DFT results

## BiSb3Se3Te3 in R3m, No. 160
r²SCAN+D3(BJ) results
volume per atom: 30 Å3/atom

## alpha-cristobalite SiO2 in P41212
HSEsol results
calculated bandgap energy: 7.4 eV
measured: SiO2 (phase not stated): band gap 8.8 eV

## SnHg2SeTe2 in P-3m1, No. 164
r2SCAN results
density of states N(E) averaged over approximately E_F ± 0.2 eV: 0.270 states/eV per atom

## MnZnSe2 in C2/m, +2% biaxial strain in the (001) plane
PBEsol results
maximum site-projected spin moment: 4.002 μB
strain energy: 5.065 meV/atom
average in-plane normal stress (+ tensile, − compressive): 2.302 GPa

## Ni2PClBr2, sheet, +3% uniaxial strain in its plane, at right angles to a shortest lattice vector
PBEsol results
remark: doubtful
work function: 5.6 eV

## WMoSeTe3 in P3m1, No. 156, (0001) biaxial strain, ε = -2.4%
PBEsol results
calculated bandgap energy: 0.6 eV

## Pb2SnTiO6 in R3m, No. 160
WC results
directionally averaged hole effective mass (harmonic mean): 0.673 mₑ

## Cu2In2SeS3 in C2, No. 5
r2SCAN results
volume per atom: 22 Å3/atom

## Ca2CdSnCl8 in P4mm, at 4.5 GPa
PBE0@PBE results
calculated E_g^dir: 3.925 eV

## Ti3VO8 in P-4m2, No. 115, [001] axis strained uniaxially by -1.5%
MACE-MPA-0 (machine-learned potential) results
strain energy: 0.932 meV/atom
uniaxial stress σ (positive in tension): -1.718 GPa

## Mg2ZnO3 in C2/m, +1.5% biaxial strain in the (001) plane
PBE results
distance from O to its farthest first-shell neighbor: 2.183 angstrom
lattice strain Δd/d_0 of the (001) planes: -0.795 %

## Al3Si6N11 in P4bm
PBEsol results
calculated bandgap energy: 1.2 eV

## KLaTi2O6 in Amm2
LDA results
remark: doubtful
electron band mass: 0.54 mₑ

## CdZnO2 in R3m
HSE06 results
calculated E_g^dir: 1.228 eV

## CsCl-type cesium iodide
GW (G0W0@PBE) results
calculated bandgap energy: 5.6 eV
measured: band gap 6.2 eV

## HfIn3N4 in Pm-3m, No. 221, same cell size and shape as HfSc3N4
PBE results
density of states N(E) averaged over approximately E_F ± 0.2 eV: 0.250 states/eV per atom

## K4CdP2 in R-3m, +0.8% uniaxial strain along [11-20]
MS2 results
electron band mass: 0.29 mₑ

## RbYS2 in R-3m, No. 166, (11-20) biaxial strain, ε = -2%
PET-OMAD-S (machine-learned potential) results
volume per atom: 26 Å3/atom
measured: unstrained RbYS2 (R-3m): volume 26.95 Å³/atom (302 K, diffraction)

## nitratine (sodium nitrate) in R-3c, No. 167, (0001) biaxial strain, ε = +1.2%
PBEsol results
minimum optical phonon frequency ω_min at the Γ point (imaginary modes negative): 70.00 cm^-1
⟨ε_∞⟩: 2.275
zero-frequency electronic refractive index (directional average): 1.508
optical birefringence (extraordinary minus ordinary): -0.231
measured: unstrained NaNO3 (nitratine, R-3c): refractive index 1.5 (at 589 nm, mean refractive index); unstrained NaNO3 (nitratite, R-3c): size of the birefringence 0.251 (at 589 nm, uniaxial negative)

## NbW3S2Se6 in P3m1, No. 156, (0001) biaxial strain, ε = +2.4%
r²SCAN+D3(BJ) results
density of states N(E) averaged over approximately E_F ± 0.4 eV: 0.213 states/eV per atom
strain energy: 17.54 meV/atom
average in-plane normal stress (+ tensile, − compressive): 5.576 GPa

## Sn3STe2 in P-3m1, No. 164, ordering with P-3m1 symmetry, 17% of pairs unlike
PET-OMAD-S (machine-learned potential) results
volume per atom: 28 Å3/atom

## NbW in Cmmm
SevenNet-l3i5 (machine-learned potential) results
G_VRH: 51.32 GPa
E_VRH: 143.9 GPa

## KScZr2O6 in Amm2, No. 38
PBEsol results
volume per atom: 14 Å3/atom

## Sc2ZnGeO6 in P-6m2, No. 187, same cell size and shape as Sc2ZnSiO6
PBEsol results
calculated bandgap energy: 0.0 eV